DFT results

Within r2SCAN+U+rVV10, tetragonal spinel Mn₂MgO₄ is found to have an E_f of -2.33 eV per atom.
monoclinic AgLuF₄ in Cm, No. 8 was studied in HSE06 hybrid DFT, where its E_f equals -3.18 eV per atom.
Within r2SCAN meta-GGA, pure-silica chabazite (SiO₂) in R3̄m, No. 166 is found to have an E_f of -3.00 eV per atom. Experiment gives SiO2 (α-tridymite) a formation enthalpy of -909.06 kJ/mol (298 K).
Within r2SCAN meta-GGA, ScIr3H in Pm-3m is found to have an E_f of -0.49 eV per atom.
rhombohedral VHg₃O₂F₆ in R3̄m, No. 166 was studied in r2SCAN+U+rVV10, where its E_f equals -1.89 eV per atom.
cubic Co₄OBr₆ in F4̄3m, No. 216 was studied in r2SCAN+U, where its E_f equals -0.69 eV per atom.
Within r2SCAN+U, monoclinic FeCuRbF₇ in Cm, No. 8 is found to have an E_f of -2.38 eV per atom.
Within DFT (PBE), orthorhombic In₄Pt₄Y₃ in Immm, No. 71 is found to have an E_f of -0.86 eV per atom.
Within DFT (PBE), alpha-AlNa₃H₆ is found to have an E_f of -0.18 eV per atom. As measured, it has a formation enthalpy of -238 kJ/mol.
Within r2SCAN meta-GGA, Li3ZrZn4 in I-42d is found to have an E_f of -0.19 eV per atom.
monoclinic Zn₈MgP₆ in C2/m, No. 12 (spin-restricted) was studied in r2SCAN meta-GGA, where its E_f equals -0.26 eV per atom.
monoclinic Al₃Co₅O₁₂ in Pc, No. 7 was studied in r2SCAN+U, where its E_f equals -2.01 eV per atom.